Computed values

PBEsol run on ordered NaSe0.75S0.25 [P3m1, trigonal] finished: polycrystalline shear modulus in the Voigt-Reuss-Hill approximation = 13.00 GPa, Young's modulus E in the Hill approximation = 33.37 GPa, frequency of the highest optical mode at Γ in the computed cell = 338.6 cm^-1, ΔH_mix relative to NaSe (P63/mmc) and NaS (P63/mmc) = 6.746 meV/atom, Poisson's ratio (Hill) = 0.283, polycrystalline P-wave velocity = 3.702 km s⁻¹
r2SCAN run on NZnZr3(110) surface [Cmcm, orthorhombic], 12.7 Å thin film finished: work function = 3.23 eV
PBEsol run on Cs2Cd2SnTe4 [C2/m], (010) surface, 7.0 Å film finished: ionization potential (IP) = 3.11 eV
HSE06 run on Al5Co [P-3m1, trigonal] finished: calculated band gap Eg = 0.00 eV
MACE-MPA-0 (machine-learned potential) run on Zr4MnRh3 [P4/mmm], Ta substituting for Zr (8-fold site), 1 in 16 finished: substitution energy = 0.99 eV
r2SCAN run on ordered W1.5Mo0.5SiC3 [P3m1, trigonal], neutral missing tungsten atom (VW) (site 2 of 3), supercell size: 48 atoms finished: density of states within about 0.4 eV of the Fermi energy = 0.393 states/eV per atom
r2SCAN run on CoCu2In2 [Fmmm, orthorhombic] (remark: doubtful) finished: V/N = 16.3 Å3/atom
r2SCAN+D4 run on Cd3Zn2S5 [C2], (100) surface, 13.4 Å film finished: electron affinity (EA) = 4.76 eV
PET-MAD-S 1.6 (machine-learned potential) run on chalcopyrite CdSnP2 [I-42d], Hg substituting for Cd, 1 in 8 finished: substitution energy = 0.66 eV
HSE06 run on Sr3AuIn3Ge2 [P-62m] finished: calculated band gap Eg = 0.00 eV
r2SCAN+D3(BJ)+SOC run on AcFBrI [R3m] (remark: doubtful) finished: orientationally averaged effective hole mass (harmonic average) = 0.902 m_e
PBEsol run on InZnZr4 [C2/m, monoclinic] finished: V/N = 20.6 Å3/atom
vdW-DF2 run on PbSe2Zn [P6_3mc, hexagonal] finished: orientationally averaged effective hole mass (harmonic average) = 0.725 m_e
EAM (force field) run on Au3MgZr2(101) surface [P4/mmm, tetragonal], 11.9 Å thin film finished: surface formation energy = 1.10 J/m^2
HSE06 run on O6SbScZn2 [R3, rhombohedral] finished: calculated largest gap near EF = 4.563 eV, calculated gap between the highest occupied and lowest unoccupied levels = 4.563 eV
HSE12s run on Pd4PtRh, thin (001)-oriented layer, slab thickness of about 13 Å, indexed in the ordered cell, Pd atoms nearest the surface replaced with Cu finished: calculated band gap Eg = 0.00 eV
PET-MAD-S 1.6 (machine-learned potential) run on ZrTa2WC4 [I-4m2] (remark: without LO-TO splitting) finished: maximum zone-center phonon frequency (no LO-TO splitting) = 649 cm^-1
HSE06 run on N2S2SeY4 [C2/m, monoclinic], neutral selenium antisite on the sulfur site (SeS), supercell size: 27 atoms finished: calculated largest gap near EF = 2.282 eV, calculated gap between the highest occupied and lowest unoccupied levels = 2.282 eV
r2SCAN run on CaZn11 [I4_1/amd, tetragonal], gallium dopant on a zinc site (GaZn) (site 3 of 3), site fraction 1/22 finished: density of states within about 0.4 eV of the Fermi energy = 0.195 states/eV per atom
LDA run on ZnO (zinc monoxide) [R3m, rhombohedral], (11-20) face, 9.7 Å thin film finished: electron affinity (EA) = 4.52 eV [experiment: ZnO (P63mc): electron affinity 4.38 eV ((11-20) face)]
r2SCAN+SOC run on Nb2Pd [Fmmm], Ti substituting for Nb, 1 in 18 (remark: doubtful: it includes the strain energy of another functional's geometry) finished: substitution energy = -0.08 eV
r2SCAN+D3(BJ) run on AgIn3(11-20) surface [P-6m2, hexagonal], 6.5 Å thin film (remark: doubtful) finished: density of states within about 0.2 eV of the Fermi energy = 0.337 states/eV per atom
HSEsol run on NaIO3 (sodium iodate) [Pnma, orthorhombic], (100) face, 6.4 Å thin film finished: ionization potential (IP) = 7.95 eV
PBEsol run on CoNi6Sb [P4/mmm, tetragonal], neutral nickel antisite on the cobalt site (NiCo), supercell size: 32 atoms finished: density of states within about 0.4 eV of the Fermi energy = 1.210 states/eV per atom, spin polarisation of the electronic states near the Fermi level = -52.28 %, net spin magnetic moment per cell = 15.1 Bohr magnetons, maximum spin magnetic moment on a single atom = 1.915 Bohr magnetons
PBEsol run on HfMnSb2(10-10) surface [P-3m1, trigonal], 13.7 Å thin film finished: density of states within about 0.2 eV of the Fermi energy = 0.647 states/eV per atom, spin polarisation of the electronic states near the Fermi level = -1.65 %, maximum spin magnetic moment on a single atom = 3.521 Bohr magnetons
AM05 run on ordered In0.75Al0.25As0.25Sb0.75 [Pmm2, orthorhombic], cadmium dopant on an aluminum site (CdAl), site fraction 1/4 (remark: doubtful: it includes the strain energy of another functional's geometry) finished: substitution energy = 0.46 eV
GAM run on AsBiLa4SbTe [P-1, triclinic] finished: density of states within about 0.4 eV of the Fermi energy = 1.041 states/eV per atom
LDA run on AgAlCdTe3 [Cm, monoclinic], gallium dopant on a cadmium site (GaCd), site fraction 1/6 (remark: doubtful) finished: net spin magnetic moment per cell = 0.000 Bohr magnetons, maximum spin magnetic moment on a single atom = 0.000 Bohr magnetons
r2SCAN run on BiCa2Pd3 [R-3m, rhombohedral], neutral palladium antisite on the bismuth site (PdBi), 24-atom cell, chemical potentials of the pure elements (remark: doubtful) finished: E_form = -0.39 eV
PBEsol run on Sc4CoCu3 [P4/mmm] finished: vt (polycrystal) = 2.836 km s⁻¹, θD^el = 374.4 K
r2SCAN run on Ag2AlTi [Fm-3m, cubic] finished: density of states within about 0.4 eV of the Fermi energy = 0.607 states/eV per atom
HSE06 run on BaIn4Ge2 [P42/mnm] finished: calculated band gap Eg = 0.00 eV